- cryolite-type Na3LuF6: PET-MAD-S 1.6 (machine-learned potential) (remark: without LO-TO splitting) top optical phonon 487 cm-1
- InP (P63mc), on the lattice of InAs: SevenNet-0 (machine-learned potential) (remark: without LO-TO splitting) top optical phonon 255 cm-1; vs experiment: unstrained InP (zincblende, F-43m): highest zone-centre phonon 308.2 cm⁻¹ (4.2 K, quoted from earlier work)
- Ta3VSe10 (Amm2): PET-MAD-S 1.6 (machine-learned potential) (remark: without LO-TO splitting) top optical phonon 345 cm-1
- AuZn3 (Pm-3m): GGA-PBEsol (remark: without LO-TO splitting) top optical phonon 220 cm-1
- In3GaS6 (R3): PET-OMAD-S+D3(BJ) (machine-learned potential) (remark: without LO-TO splitting) top optical phonon 360 cm-1
- RuCuAl (F-43m): GGA-PBE (remark: without LO-TO splitting) top optical phonon 274 cm-1
- 4H-Cu: GFN1-xTB (tight binding) (remark: without LO-TO splitting) top optical phonon 149 cm-1
- Mg3S2Te (P3m1): SevenNet-0 (machine-learned potential) (remark: without LO-TO splitting) top optical phonon 346 cm-1
- CSi4 (R3m): PET-OMat-S (machine-learned potential) (remark: without LO-TO splitting) top optical phonon 733 cm-1
- LaHg2 (P6/mmm), -2% biaxial strain in the (0001) plane: PET-OMat-S (machine-learned potential) (remark: without LO-TO splitting) top optical phonon 120 cm-1
- Ge3Si (R3m), -2.25% biaxial strain in the (0001) plane, other dimensions held: PET-OMat-S (machine-learned potential) (remark: without LO-TO splitting) top optical phonon 402 cm-1
- NbP (I41md), -1% biaxial strain in the (001) plane: PET-OMat-S (machine-learned potential) (remark: without LO-TO splitting) top optical phonon 375 cm-1; vs experiment: unstrained NbP (non-centrosymmetric body-centred tetragonal (NbAs type), I41md): highest zone-centre phonon 389.2 cm⁻¹ (single crystal, 300 K, polarized micro-Raman)